Computed values

hybrid DFT (HSE06) predicts that Mn5Ta (#189) has a calculated band gap of 0.00 eV. hybrid DFT (HSE06) predicts that Sc4AsS4 (C2/m) (+3% uniaxial strain along [100]) has a calculated band gap of 0.00 eV. DFT (r2SCAN) gives Sc3InS6 (#36) a calculated band gap of 1.89 eV. vdW-DF3-opt1 gives Ta2O5 (#65) a calculated band gap of 2.20 eV. Experimentally, Ta2O5 (Amm2) has a band gap of 4.0 eV (powder, diffuse reflectance). CAM-B3LYP predicts that CuCoRhF6 (P312) (spins parallel) has a calculated band gap of 4.50 eV. DFT (r2SCAN) gives Be3CdHg3S7 (#160) a calculated band gap of 0.61 eV. AM05 predicts that Li2PbSnS2Se2 (#111) (P2 order with 67% unlike pairs) has a calculated band gap of 1.59 eV. DFT (r2SCAN) gives YPS (#62) a calculated band gap of 0.00 eV. DD-r2SCANH predicts that BaBi2HfO6 (#146) has a calculated band gap of 4.52 eV. DFT-PBEsol predicts that Mg2GdNi9 (#166) has a calculated band gap of 0.00 eV. r2SCAN-L predicts that VCr5 (#65) has a calculated band gap of 0.00 eV. HISS gives ZrMn6Ge6 (#191) (spins parallel) a calculated band gap of 0.00 eV. DFT-PBEsol gives MgAl10O16 (#160) (-0.8% uniaxial strain along [1-100]) a calculated band gap of 4.54 eV. hybrid DFT (HSE06) gives Cu2CdSnTe4 (I-42m) (+3% uniaxial strain along [110], other dimensions held) a calculated band gap of 0.52 eV. DFT-PBEsol predicts that TiV2Mo (Fm-3m) has a calculated band gap of 0.00 eV. r2SCAN+D3(BJ)-ATM gives B27 TiSi (+3% shear strain between [010] and [001]) a calculated band gap of 0.00 eV. When unstrained TiSi (Pnma) is measured, the band gap is 0 eV (metallic, no gap). GW (G0W0@HSE06) gives β-InSe (-2% uniaxial strain along [0001]) a calculated band gap of 1.37 eV. As measured, InSe (P63/mmc) has a band gap of 1.34 eV (as the energy of the lowest free exciton, at 17 K, by optical absorption, on a single crystal). rev-vdW-DF2 gives YLuCl2Br4 (#5) a calculated band gap of 3.74 eV. GW (G0W0@r2SCAN) predicts that K2LiAg3V2O8 (#81) has a calculated band gap of 3.45 eV. DFT (LDA) gives BaCF (#12) (+1.5% shear strain between [100] and [010]) a calculated band gap of 3.10 eV. HSE06+D3(BJ) gives CI3F3Si (#12) a calculated band gap of 3.57 eV. hybrid DFT (HSE06) predicts that Ta3V3N10 (Amm2) (+0.5% biaxial strain in the (001) plane) has a calculated band gap of 1.39 eV. DFT-PBEsol gives FeZnGe2O6 (#146) a calculated band gap of 0.00 eV. DFT (r2SCAN) predicts that Ni4CoAl5 (#123) has a calculated band gap of 0.00 eV.